First-principles data

Q: What does HSE06 give for In1 N2 Sc1 (#164) (ordering with P-3m1 symmetry, 50% of pairs unlike)?
A: The cell volume per atom is 14.0 A^3/atom.

Task: estimate the AM05 result for Ir2Pt7 (P-31m).
Answer: cell volume per atom 14.7 A^3/atom

Task: estimate the AM05 result for Al4 Mg1 Y1 (#216).
Answer: cell volume per atom 19.2 A^3/atom

Task: estimate the PET-OMat-S (machine-learned potential) result for Ca2MnWO6 (P21/c).
Answer: cell volume per atom 12.6 A^3/atom

Task: estimate the PBEsol result for Al4 Cr3 Fe1 (#123) (remark: not the ground state).
Answer: cell volume per atom 13.0 A^3/atom

Q: What does PET-OMat-S (machine-learned potential) give for Al10 Mo1 Nb2 Pt2 W1 (#42) (P = 7.5 GPa)?
A: The cell volume per atom is 14.9 A^3/atom.

Task: estimate the PBEsol result for Nb2 Rh3 (#71).
Answer: cell volume per atom 15.0 A^3/atom

Q: What does TPSSh give for Te (P3121) (+1.2% uniaxial strain along [0001])?
A: The cell volume per atom is 35.0 A^3/atom.
When unstrained Te (P3121) is measured, the volume is 34.00 Å³/atom (diffraction).

Q: What does r²SCAN+D3(BJ) give for C4H12Br4CuN2 (C2/c) (at 9 GPa)?
A: The cell volume per atom is 9.2 A^3/atom.

Task: estimate the PBEsol result for B1 Ga3 N2 P2 (#6).
Answer: cell volume per atom 14.1 A^3/atom

Q: What does SevenNet-0 (machine-learned potential) give for Rb2 S4 Sr1 Zn2 (#12)?
A: The cell volume per atom is 27.4 A^3/atom.

Task: estimate the PBEsol result for Cr4 Mo2 V3 (#164) (P = 5 GPa).
Answer: cell volume per atom 12.4 A^3/atom

Task: estimate the HSE06 result for Li3 Rb1 S2 (#12) (biaxial ε∥ = +2.25%, (100) plane).
Answer: cell volume per atom 21.3 A^3/atom

Task: estimate the PBEsol result for Heusler FeCo₂Ga.
Answer: cell volume per atom 11.3 A^3/atom
Experiment gives it a volume of 11.80 Å³/atom (diffraction).

Q: What does r2SCAN give for Al1 Pt1 Sr2 (#160) (biaxial ε∥ = +2.4%, (0001) plane)?
A: The cell volume per atom is 35.0 A^3/atom.

Q: What does MACE-MPA-0 (machine-learned potential) give for Ag4Ru5 (I4/mmm)?
A: The cell volume per atom is 15.7 A^3/atom.

Q: What does r2SCAN give for C4 Cu1 Ir1 (#65)?
A: The cell volume per atom is 10.8 A^3/atom.

Task: estimate the PBEsol+D3 result for Ba1 Li2 Se4 Si1 (#121).
Answer: cell volume per atom 23.9 A^3/atom

Q: What does MS0 give for CsCl-type indium(II) selenide?
A: The cell volume per atom is 23.1 A^3/atom.

Q: What does r2SCAN give for epsilon-titanium(II) oxide?
A: The cell volume per atom is 10.3 A^3/atom.
Experimentally, TiO (Fm-3m) has a volume of 9.11 Å³/atom (diffraction).

Task: estimate the PET-OMat-S (machine-learned potential) result for Sr2Zn4Ga3Sn (P-4m2).
Answer: cell volume per atom 22.0 A^3/atom

Task: estimate the PET-MAD-S 1.6 (machine-learned potential) result for Ag1 Au1 Ga2 Se4 (#5).
Answer: cell volume per atom 24.7 A^3/atom

Q: What does OFR2 give for Cd2 Se1 Te1 (#59)?
A: The cell volume per atom is 24.8 A^3/atom.

Q: What does r2SCAN give for Ag1 Lu1 Se1 Te1 (#10)?
A: The cell volume per atom is 26.0 A^3/atom.

Q: What does PBEsol give for UIrGa5 (P4/mmm) (+1% uniaxial strain along [100])?
A: The cell volume per atom is 17.5 A^3/atom.
Experimentally, unstrained UIrGa5 (P4/mmm) has a volume of 17.96 Å³/atom (diffraction).

Task: estimate the PET-OMat-S+D3(BJ) (machine-learned potential) result for Al3 B1 Ga1 P5 (#8) (uniaxial strain ε = +2% along [001]).
Answer: cell volume per atom 18.4 A^3/atom

Q: What does r²SCAN-L give for Co1 Mn2 Pb1 (#216)?
A: The cell volume per atom is 15.8 A^3/atom.

Q: What does PBEsol give for Co3 Rh1 (#187)?
A: The cell volume per atom is 11.4 A^3/atom.

Q: What does PBEsol give for Ag1 Ni1 Pd6 (#123)?
A: The cell volume per atom is 14.3 A^3/atom.

Task: estimate the PBEsol result for Fe2Co5Ni (I4/mmm).
Answer: cell volume per atom 10.6 A^3/atom

Q: What does r2SCAN give for C1 Na4 O1 Sr1 (#187)?
A: The cell volume per atom is 20.8 A^3/atom.

Q: What does r2SCAN give for Sr3PbHf2O9 (P-3m1)?
A: The cell volume per atom is 14.2 A^3/atom.